MnVTe2 (space group R-3m) by r2SCAN+rVV10 -> electron DOS mass 0.26 m0, electron effective mass in the lightest direction 0.26 m0, maximum directional electron effective mass 0.28 m0, energy separation to the next conduction band at the CBM 0.89 eV, m*_DOS,h 0.95 m0, effective hole mass mh* along the direction of smallest mass 0.89 m0
magnesium orthostannate (Mg2SnO4) (space group Pbam) by r²SCAN -> electron DOS mass 0.33 m0, electron effective mass in the lightest direction 0.31 m0, maximum directional electron effective mass 0.39 m0, energy separation to the next conduction band at the CBM 2.16 eV, m*_DOS,h 2.47 m0, effective hole mass mh* along the direction of smallest mass 1.10 m0
hexagonal GeSb4Te7 (space group P-3m1) by r2SCAN+D4 -> electron DOS mass 1.00 m0, smallest vertical gap to the next band up among states near the conduction band edge 0.00 eV, electron effective mass in the lightest direction 0.19 m0, maximum directional electron effective mass 0.66 m0, energy separation to the next conduction band at the CBM 0.16 eV, m*_DOS,h 0.15 m0
TlAlS2 (space group I4/mcm) by r2SCAN+rVV10 -> electron DOS mass 0.31 m0, electron effective mass in the lightest direction 0.133 m0, maximum directional electron effective mass 0.498 m0, energy separation to the next conduction band at the CBM 3.32 eV, m*_DOS,h 1.338 m0, effective hole mass mh* along the direction of smallest mass 0.461 m0
paraelectric lithium tantalate by r2SCAN+rVV10 -> electron DOS mass 2.734 m0, electron effective mass in the lightest direction 0.52 m0, maximum directional electron effective mass 0.81 m0, energy separation to the next conduction band at the CBM 0.98 eV, m*_DOS,h 7.891 m0, effective hole mass mh* along the direction of smallest mass 1.88 m0
Li2SnSiS4 (space group I-42m) by r2SCAN+rVV10 -> electron DOS mass 1.92 m0, electron effective mass in the lightest direction 0.31 m0, maximum directional electron effective mass 1.01 m0, energy separation to the next conduction band at the CBM 0.73 eV, m*_DOS,h 3.28 m0, effective hole mass mh* along the direction of smallest mass 0.47 m0
HgAsO3 (space group P6_3/mcm) by r2SCAN+rVV10 -> electron DOS mass 0.23 m0, electron effective mass in the lightest direction 0.15 m0, maximum directional electron effective mass 0.29 m0, energy separation to the next conduction band at the CBM 2.08 eV, m*_DOS,h 1.58 m0, effective hole mass mh* along the direction of smallest mass 0.38 m0
TlIn2Br3 (space group Cmcm) by r²SCAN -> electron DOS mass 0.45 m0, electron effective mass in the lightest direction 0.19 m0, maximum directional electron effective mass 0.41 m0, energy separation to the next conduction band at the CBM 0.76 eV, m*_DOS,h 0.77 m0, effective hole mass mh* along the direction of smallest mass 0.18 m0
NaNbN2 (space group R-3m) by r2SCAN+rVV10 -> electron DOS mass 1.57 m0, electron effective mass in the lightest direction 0.56 m0, maximum directional electron effective mass 1.10 m0, energy separation to the next conduction band at the CBM 2.33 eV, m*_DOS,h 1.39 m0, effective hole mass mh* along the direction of smallest mass 0.27 m0
ilmenite-type ZnGeO3 (space group R-3) by r²SCAN -> electron DOS mass 0.26 m0, electron effective mass in the lightest direction 0.26 m0, maximum directional electron effective mass 0.27 m0, energy separation to the next conduction band at the CBM 3.75 eV, m*_DOS,h 10.91 m0, effective hole mass mh* along the direction of smallest mass 1.82 m0
CaPbS2 (space group I41/amd) by r²SCAN -> electron DOS mass 0.89 m0, electron effective mass in the lightest direction 0.20 m0, maximum directional electron effective mass 1.15 m0, energy separation to the next conduction band at the CBM 0.00 eV, m*_DOS,h 1.72 m0, effective hole mass mh* along the direction of smallest mass 0.19 m0
Tl2MgZrS4 (space group C2/c) by r²SCAN -> electron DOS mass 1.42 m0, electron effective mass in the lightest direction 0.79 m0, maximum directional electron effective mass 1.15 m0, energy separation to the next conduction band at the CBM 0.35 eV, m*_DOS,h 0.48 m0, effective hole mass mh* along the direction of smallest mass 0.17 m0
LiPSe2 (space group Pc) by r²SCAN -> electron DOS mass 0.56 m0, electron effective mass in the lightest direction 0.39 m0, maximum directional electron effective mass 1.23 m0, energy separation to the next conduction band at the CBM 0.13 eV, m*_DOS,h 1.69 m0, effective hole mass mh* along the direction of smallest mass 0.40 m0
SnSe (space group Ama2) by r²SCAN -> electron DOS mass 0.36 m0, electron effective mass in the lightest direction 0.09 m0, maximum directional electron effective mass 0.91 m0, energy separation to the next conduction band at the CBM 2.72 eV, m*_DOS,h 0.63 m0, effective hole mass mh* along the direction of smallest mass 0.18 m0; vs measured: SnSe (orthorhombic, distorted NaCl, Pnma): hole mass 0.15 m_e
LiMnSb (space group F-43m) by r2SCAN+rVV10 -> electron DOS mass 0.80 m0, electron effective mass in the lightest direction 0.79 m0, maximum directional electron effective mass 0.79 m0, energy separation to the next conduction band at the CBM 0.43 eV, m*_DOS,h 1.43 m0, effective hole mass mh* along the direction of smallest mass 1.27 m0
mercurous bromide (HgBr) (space group I4/mmm) by r²SCAN -> electron DOS mass 0.77 m0, electron effective mass in the lightest direction 0.16 m0, maximum directional electron effective mass 0.86 m0, energy separation to the next conduction band at the CBM 4.85 eV, m*_DOS,h 4.13 m0, effective hole mass mh* along the direction of smallest mass 0.63 m0
CuCrO2 (space group P63/mmc) by r2SCAN+U -> electron DOS mass 1.50 m0, smallest vertical gap to the next band up among states near the conduction band edge 0.06 eV, electron effective mass in the lightest direction 0.83 m0, maximum directional electron effective mass 0.99 m0, energy separation to the next conduction band at the CBM 0.38 eV, m*_DOS,h 18.68 m0
Be2P2S6 (space group C2/m) by r2SCAN+rVV10 -> electron DOS mass 1.23 m0, electron effective mass in the lightest direction 0.33 m0, maximum directional electron effective mass 3.89 m0, energy separation to the next conduction band at the CBM 0.65 eV, m*_DOS,h 1.53 m0, effective hole mass mh* along the direction of smallest mass 0.41 m0
Th2ZrN3Br3 (space group Pmmn) by r2SCAN+rVV10 -> electron DOS mass 0.64 m0, electron effective mass in the lightest direction 0.27 m0, energy separation to the next conduction band at the CBM 1.55 eV, m*_DOS,h 4.34 m0, effective hole mass mh* along the direction of smallest mass 0.76 m0, energy separation between the highest and second-highest valence bands at the VBM k-point 0.01 eV
Y4C2SeI2 (space group P-3m1) by r2SCAN+rVV10 -> electron DOS mass 1.515 m0, electron effective mass in the lightest direction 0.28 m0, maximum directional electron effective mass 5.928 m0, energy separation to the next conduction band at the CBM 0.59 eV, m*_DOS,h 1.187 m0, effective hole mass mh* along the direction of smallest mass 0.461 m0
tetragonal chalcocite (copper(I) sulfide) by r²SCAN -> electron DOS mass 0.29 m0, electron effective mass in the lightest direction 0.29 m0, maximum directional electron effective mass 0.30 m0, energy separation to the next conduction band at the CBM 0.26 eV, m*_DOS,h 3.88 m0, effective hole mass mh* along the direction of smallest mass 1.75 m0; vs measured: Cu2S (α, orthorhombic): hole mass 1.8 m_e
PTeI (space group P3m1) by r²SCAN -> electron DOS mass 1.31 m0, electron effective mass in the lightest direction 0.29 m0, maximum directional electron effective mass 0.55 m0, energy separation to the next conduction band at the CBM 0.73 eV, m*_DOS,h 2.64 m0, effective hole mass mh* along the direction of smallest mass 0.39 m0
β-BiI (space group C2/m) by r²SCAN -> electron DOS mass 0.36 m0, electron effective mass along the lightest direction (r2SCAN) 0.12 m0, maximum directional electron effective mass 2.11 m0, energy separation to the next conduction band at the CBM 0.64 eV, m*_DOS,h 1.31 m0, effective hole mass mh* along the direction of smallest mass 0.43 m0; vs measured: electron mass 0.15 m_e (2.6e+18 carriers per cm³, in the basal plane, Shubnikov-de Haas cyclotron mass)
Ti2SnO5 (space group Pmmn) by r²SCAN -> electron DOS mass 3.18 m0, electron effective mass in the lightest direction 0.90 m0, energy separation to the next conduction band at the CBM 0.70 eV, m*_DOS,h 2.32 m0, effective hole mass mh* along the direction of smallest mass 0.99 m0, largest principal effective mass of holes 2.83 m0
Ra3SnS4 (space group Cmc2_1) by r2SCAN+rVV10 -> electron DOS mass 1.65 m0, electron effective mass in the lightest direction 0.66 m0, maximum directional electron effective mass 1.16 m0, energy separation to the next conduction band at the CBM 0.01 eV, m*_DOS,h 0.97 m0, effective hole mass mh* along the direction of smallest mass 0.61 m0
zinc phosphorus triselenide (Zn2P2Se6) (space group P-31c) by r2SCAN+rVV10 -> electron DOS mass 0.24 m0, electron effective mass in the lightest direction 0.15 m0, maximum directional electron effective mass 0.67 m0, energy separation to the next conduction band at the CBM 0.52 eV, m*_DOS,h 3.01 m0, effective hole mass mh* along the direction of smallest mass 0.47 m0
BaMgSnS4 (space group I-4) by r²SCAN -> electron DOS mass 0.78 m0, electron effective mass in the lightest direction 0.71 m0, maximum directional electron effective mass 0.86 m0, energy separation to the next conduction band at the CBM 1.82 eV, m*_DOS,h 1.76 m0, effective hole mass mh* along the direction of smallest mass 1.58 m0
CaMn2Sb2 (space group P-3m1) by r2SCAN+rVV10 -> electron DOS mass 2.67 m0, electron effective mass in the lightest direction 0.77 m0, maximum directional electron effective mass 1.33 m0, energy separation to the next conduction band at the CBM 0.85 eV, m*_DOS,h 0.78 m0, effective hole mass mh* along the direction of smallest mass 0.31 m0
Ba2Cd2As3 (space group C2/m) by r2SCAN+rVV10 -> electron DOS mass 0.41 m0, electron effective mass in the lightest direction 0.21 m0, maximum directional electron effective mass 1.97 m0, energy separation to the next conduction band at the CBM 0.50 eV, m*_DOS,h 1.10 m0, effective hole mass mh* along the direction of smallest mass 0.19 m0
In2Ga4O9 (space group P6_3/mcm) by r²SCAN -> electron DOS mass 0.23 m0, electron effective mass in the lightest direction 0.23 m0, maximum directional electron effective mass 0.24 m0, energy separation to the next conduction band at the CBM 2.27 eV, m*_DOS,h 6.13 m0, effective hole mass mh* along the direction of smallest mass 1.36 m0
BaZnO2 (space group Cmcm) by r²SCAN -> electron DOS mass 0.44 m0, electron effective mass in the lightest direction 0.41 m0, maximum directional electron effective mass 0.48 m0, energy separation to the next conduction band at the CBM 2.06 eV, m*_DOS,h 5.06 m0, effective hole mass mh* along the direction of smallest mass 0.58 m0
Cs2AuScI6 (space group P4/mmm) by r2SCAN+rVV10 -> electron DOS mass 0.26 m0, electron effective mass in the lightest direction 0.25 m0, maximum directional electron effective mass 0.30 m0, energy separation to the next conduction band at the CBM 0.88 eV, m*_DOS,h 1.23 m0, effective hole mass mh* along the direction of smallest mass 0.56 m0